1. Ga2YScN4 (R3m): MACE-MPA-0 (machine-learned potential) ΔHf -0.84 eV atom⁻¹
2. Sb2V2P3Cl3 (Pmm2), pressurized to 1 GPa: AM05 mean density of states in a window of roughly ±0.2 eV centred on EF 0.724 states/eV per atom, DOS spin polarization near EF 36.34 %, maximum site-projected spin moment 1.734 Bohr magnetons
3. CuGaAsCl (Cc), +0.75% uniaxial strain along [010]: MACE-MPA-0 (machine-learned potential) elastic strain energy 0.104 meV atom⁻¹, σ (uniaxial, tension positive) 0.173 GPa
4. Ti2Si3C5 (P3m1), uniaxially strained by +2.4% along [1-100]: HSE03 theoretical minimum direct band gap 1.643 eV
5. ZnHg4SeTe4 (R3m): PBEsol0 theoretical minimum direct band gap 0.521 eV
6. Co3NaB (P6/mmm): DFT (PBE) net magnetization 0.62 Bohr magnetons per atom
7. cubic lead scandium tantalum oxide (Fm-3m): DFT (PBE) V/N 13.8 A^3/atom
8. HfSnO2S (P4/mmm), pressurized to 4 GPa: GLLB-SC direction-averaged hole mass mh (harmonic mean) 0.146 m_0
9. hcp palladium, ε_biax = +1% in the (10-10) plane: r2SCAN meta-GGA mean density of states in a window of roughly ±0.2 eV centred on EF 2.150 states/eV per atom, average band velocity magnitude at EF 2.658 10⁵ m/s, elastic strain energy 1.050 meV atom⁻¹, average in-plane normal stress (+ tensile, − compressive) 1.704 GPa
10. In2GaP3 (Cmcm): DFT (PBEsol) density ρ 4.744 g cm⁻³, mean nearest-neighbour (NN) spacing 2.443 Å, lattice parameter a 4.279 Å, b 22.40 Å, c-axis lattice parameter 5.730 Å, average of the 3 shortest interatomic distances from the P site 2.482 Å
11. MoTi3N2 (C2221): PET-OMat-S (machine-learned potential) V/N 12.5 A^3/atom
12. ditantalum pentoxide (Pmm2), (001)-plane biaxial strain: +3.6%, cell clamped out of plane: PBE0@PBE theoretical minimum direct band gap 4.841 eV [observed: unstrained Ta2O5 (Amm2): band gap = 4.0 eV (powder, diffuse reflectance)]
13. 3C-carborundum: LAK theoretical minimum direct band gap 5.537 eV [observed: smallest direct gap = 6.0 eV (3C, 298 K)]
14. dimanganese diphosphate (P21/c), (001)-plane biaxial strain: +1.6%, cell clamped out of plane: HSE06 hybrid DFT (remark: not the ground state) maximum site-projected spin moment 4.614 Bohr magnetons
15. Ni2CoRuSi8 (Cm): DFT (PBEsol) ΔHf -0.48 eV atom⁻¹
16. InCuF4 (C2/m): r2SCAN meta-GGA theoretical minimum direct band gap 0.233 eV
17. SnSc3Ge (Pm-3m): AM05 mean density of states in a window of roughly ±0.2 eV centred on EF 0.573 states/eV per atom
18. Ge3Si7 (Cm), uniaxially strained by +1.2% along [100]: HSE06@PBE theoretical band gap 0.99 eV [observed: Si0.7Ge0.3 (alloy, amorphous): optical gap = 1.5 eV (film, hydrogenated (a-SiGe:H), Tauc plot)]
19. PtFe (R-3m): WC (remark: not the ground state) mean density of states in a window of roughly ±0.4 eV centred on EF 1.222 states/eV per atom, maximum site-projected spin moment 2.470 Bohr magnetons [observed: PtFe (chemically ordered): ordered moment = 2.8 μB (for Fe, neutron diffraction)]
20. ZrSSe, two-dimensional crystal, under an in-plane biaxial strain of +0.8%: WC direction-averaged hole mass mh (harmonic mean) 0.197 m_0, elastic strain energy 1.046 meV atom⁻¹, average in-plane stress σ2D (+ tensile, − compressive) 0.686 N/m
21. HfTiGe2Si2 (C2): PET-OMAD-S (machine-learned potential) K0 125 GPa
22. LiO4I (I41/a): MS2 (remark: doubtful: it includes the strain energy of another functional's geometry) ΔHf -0.51 eV atom⁻¹
23. Ti2NbCo8Cu (Pmm2), -2% biaxial strain in the (001) plane: MS2 mean density of states in a window of roughly ±0.4 eV centred on EF 1.223 states/eV per atom
24. TiCdH3F3 (Pmmm), uniaxially strained by +1.2% along [010]: DFT (PBEsol) net magnetization 0.05 Bohr magnetons per atom
25. SiGe (Pmma), ε_biax = +3% in the (010) plane: MACE-MPA-0 (machine-learned potential) (remark: without LO-TO splitting) top zone-centre optical mode 375 cm^-1 [observed: Si0.5Ge0.5 (diamond-type random alloy, Fd-3m): highest zone-centre phonon = 490 cm⁻¹ (film, 300 K, Raman scattering)]
26. Ge4SSe2Te (Pm), ε_biax = -1% in the (001) plane: DFT (PBEsol) theoretical minimum direct band gap 0.659 eV
27. Al3Ga3Ni2Pt2 (Pm), ε_biax = -1.5% in the (001) plane: SevenNet-l3i5 (machine-learned potential) elastic strain energy 3.858 meV atom⁻¹, average in-plane normal stress (+ tensile, − compressive) -2.700 GPa
28. Ni2Fe3Re3 (Amm2): DFT (PBEsol) mean density of states in a window of roughly ±0.2 eV centred on EF 0.904 states/eV per atom, DOS spin polarization near EF 35.27 %, maximum site-projected spin moment 1.599 Bohr magnetons
29. ScCsBr2Cl (P4/mmm), ε_biax = +2.25% in the (110) plane: PET-MAD-S 1.6 (machine-learned potential) elastic strain energy 5.172 meV atom⁻¹, average in-plane normal stress (+ tensile, − compressive) 1.184 GPa
30. ZnMgNI (R3m), pressurized to 16 GPa: HSE06+D3(BJ) theoretical band gap 0.96 eV
31. Hf2PbBaO6 (P4/mmm), pressurized to 5 GPa: GLLB-SC electron effective mass 0.78 m_0
32. hexagonal-diamond germanium, +1% uniaxial deformation along [11-20], cell otherwise fixed: DFT-LDA (remark: without LO-TO splitting) top zone-centre optical mode 295 cm^-1 [observed: unstrained Ge (4-layer polytype, P63/mmc): highest zone-centre phonon = 299 cm⁻¹ (powder, Raman)]